Computed values

ordered In₀.₅Ga₀.₅Se [P3̄m1] by PBE+D3(BJ) (remark: without LO-TO splitting) → highest zone-center phonon 264 cm⁻¹
rock salt HfN [Fm3̄m] by DFT (PBE) → elastic constant C44 115.7 GPa, Poisson's ratio (Hill average) 0.259, longitudinal speed of sound in a polycrystal 5.915 km/s, transverse speed of sound in a polycrystal 3.375 km/s, elastic Debye temperature 491.7 K; vs expt.: C44 = 150 GPa (rock salt), Poisson's ratio = 0.25 (cubic), Debye temperature = 421 K (calorimetric)
Pd-Pt-Ni compound PdPt₂Ni₂ [Imm2] by DFT (PBE) → density of states within about 0.2 eV of the Fermi level 1.514 states/eV per atom, spin polarisation near the Fermi level -57.32 %, largest spin moment on one atom 0.820 μB
Sr2ZnN2 [I4/mmm], -1% biaxial strain in the (001) plane by DFT (PBEsol) → volume 18.2 Å³ per atom; vs expt.: unstrained Sr2ZnN2 (I4/mmm): volume = 19.24 Å³/atom (diffraction)
CaCr₂CGe [Cmcm] by DFT (PBE) → magnetic moment 0.00 μB per atom
GeTiO₂Te [I4mm] by MACE-MPA-0 (machine-learned potential) (remark: doubtful: it relaxed to a cell whose proportions differ from the given one's by over 8%; without LO-TO splitting) → highest zone-center phonon 491 cm⁻¹
In₅Al₂SbAs₆ [Imm2] by SCAN (remark: doubtful: it includes the strain energy of another functional's geometry) → formation energy -0.35 eV per atom
SnSi₁₁ (tin silicide) [R3], +4.5% biaxial strain parallel to (0001), zero out-of-plane strain by SevenNet-l3i5 (machine-learned potential) → energy relative to the unstrained cell 44.87 meV/atom, mean in-plane stress, positive in tension 6.673 GPa
Li6NBr3 [I4/m], -1.5% uniaxial strain along [100] by DFT (PBE) → energy relative to the unstrained cell 0.478 meV/atom, uniaxial stress, positive in tension -0.464 GPa
TlNaLi2Cl6 [Pmm2], at 4.5 GPa by DFT (PBEsol) → volume 19.9 Å³ per atom
Al4NPSb2 [R3m], at 2 GPa by r2SCAN meta-GGA → change in volume -2.653 %
SrCaVO₄ (strontium calcium vanadium oxide) [I4mm] by DFT-LDA → lattice constant a 3.699 Å, lattice constant c 12.10 Å, density 4.869 g/cm³, mean distance to the nearest neighbour 2.015 Å